Q: What does DFT-r2SCAN give for Hf4NbN5 (space group R-3m)?
A: The calculated bandgap energy is 0.00 eV.

Task: estimate the DFT-PBEsol result for Li$_{2}$MnO$_{2}$F (space group Cc) (remark: doubtful: the gap is so narrow that the bands may be inverted).
Answer: hole conductivity effective mass (directional harmonic mean) 1.614 m₀

Task: estimate the PET-MAD-S 1.6 (machine-learned potential) result for Lu2ScCd9 (space group P-3m1).
Answer: K$_{0}$ 61 GPa

Task: estimate the DFT-PBE result for SnSi$_{3}$CGe$_{3}$ (space group Cm).
Answer: E$_{form}$ 0.19 eV/atom

Task: estimate the vdW-DF-cx result for cubic CsSnBr$_{3}$ (space group Pm$\bar{3}$m).
Answer: VRH Poisson's ratio 0.303, longitudinal wave speed c$_{L}$ in a polycrystal 2.937 km/s, transverse elastic wave velocity in the polycrystal 1.561 km/s and Debye temperature from elastic constants 152.0 K

Task: estimate the DFT-PBE result for ordered In$_{0.5}$Ga$_{1.5}$O$_{3}$ (space group Cm) (+2.4% equibiaxial strain in (100)).
Answer: longest O bond length in the first coordination shell 2.182 angstrom and strain component in the direction normal to (100) -3.938 %

Q: What does PET-OMAD-S (machine-learned potential) give for ordered Ge$_{0.75}$Si$_{0.25}$ (space group P3m1)?
A: The cell volume per atom is 22.0 A^3/atom.

Q: What does PBE+U give for Sm$_{2}$Mn$_{2}$O$_{7}$ (space group Fd$\bar{3}$m)?
A: The lattice constant a is 10.18 angstrom.

Q: What does DFT-PBE give for LaZrGa$_{2}$Pb$_{2}$ (space group Amm2)?
A: The density of states within about 0.2 eV of the Fermi energy is 0.646 states/eV per atom.

Q: What does DFT-PBEsol give for RuNiAl2 (space group P4/mmm)?
A: The lowest q = 0 optical phonon frequency ν$_{opt}$ (minus sign if imaginary) is 166.7 cm^-1.

Q: What does DFT-HSE06 give for MgGeO$_{3}$ (space group R32)?
A: The calculated bandgap energy is 4.81 eV.
In experiments on MgGeO3 (Pbca), the optical gap is 5.68 eV (polycrystal, 295 K, diffuse reflectance).

Q: What does DFT-PBEsol give for Ti$_{2}$PdNiSi$_{4}$ (space group Pm)?
A: The lattice constant a is 5.114 angstrom, the b lattice parameter is 3.693 angstrom, the lattice constant c is 5.983 angstrom, the volumetric mass density is 5.485 g/cm3, the mean distance to the closest neighbouring atom is 2.396 angstrom and the β angle of the conventional unit cell is 91.49 deg.

Q: What does GFN1-xTB (tight binding) give for face-centered cubic Rh?
A: The modulus of rigidity (Hill average) is 85.53 GPa, the Young's modulus (Voigt–Reuss–Hill average) is 223.6 GPa, the C$_{11}$ is 297.8 GPa, the C$_{12}$ is 141.1 GPa, the C$_{44}$ is 90.70 GPa and the VRH Poisson's ratio is 0.307.
As measured, it has a shear modulus of 147 GPa (fcc, 298 K, annealed), a Young's modulus of 386.4 GPa (fcc), a C11 of 413 GPa (single crystal), a C12 of 193.5 GPa (single crystal, 300 K), a C44 of 184 GPa (fcc, 300 K) and a Poisson's ratio of 0.26 (fcc).

Task: estimate the DFT (LDA) result for ordered GeS$_{0.5}$Se$_{0.25}$Te$_{0.25}$ (space group Pm) (+1% equibiaxial strain in (001)).
Answer: hole conductivity effective mass (directional harmonic mean) 0.823 m₀

Q: What does LDA+SOC give for D022 TiAl3 (space group I4/mmm) (remark: doubtful: it includes the strain energy of another functional's geometry)?
A: The E$_{form}$ is -0.41 eV/atom.
Experimentally, it has a formation enthalpy of -34 kcal/mol.

Task: estimate the PET-MAD-S 1.6 (machine-learned potential) result for PtNi$_{3}$Si$_{4}$ (space group Pmc2$_{1}$) (-3% equibiaxial strain in (001)).
Answer: E$_{strain}$ 16.55 meV/atom and mean biaxial stress (tension positive) -7.102 GPa

Q: What does MACE-MPA-0 (machine-learned potential) give for η2-AlCu (space group C2/m) (started as P-1)?
A: The cell volume per atom is 14.0 A^3/atom.
Experimentally, it has a volume of 14.03 Å³/atom (diffraction).

Task: estimate the DFT-r2SCAN result for CuFeOSe (space group P3m1) (remark: not the ground state).
Answer: net magnetic moment μ 1.12 μ_B/atom

Task: estimate the revPBE+D3(BJ) result for ordered Si$_{2.5}$Ge$_{0.5}$N$_{4}$ (space group Cc) (-0.8% [100] uniaxial strain).
Answer: hole conductivity effective mass (directional harmonic mean) 1.484 m₀

Task: estimate the DFT-PBEsol result for TaTe$_{4}$ (space group P4/mcc).
Answer: K$_{0}$ 40 GPa

Q: What does DFT-PBEsol give for MgFeTe$_{2}$ (space group P3m1)?
A: The E$_{form}$ is -0.14 eV/atom.

Q: What does DFT-PBE give for Sn3Ge3Si2 (space group P3m1)?
A: The lattice constant a is 4.222 angstrom, the lattice constant c is 14.14 angstrom, the volumetric mass density is 4.793 g/cm3, the mean distance to the closest neighbouring atom is 2.560 angstrom, the shortest Sn–X distance (X in the first shell) is 2.627 angstrom and the longest Sn bond length in the first coordination shell is 2.832 angstrom.

Q: What does SevenNet-l3i5 (machine-learned potential) give for Co$_{2}$Cu$_{3}$Al$_{3}$ (space group P$\bar{6}$m2)?
A: The cell volume per atom is 13.1 A^3/atom.

Q: What does PBE+rVV10L give for Bi2Te3-type In$_{2}$Te$_{3}$?
A: The density of states within about 0.2 eV of the Fermi energy is 0.292 states/eV per atom.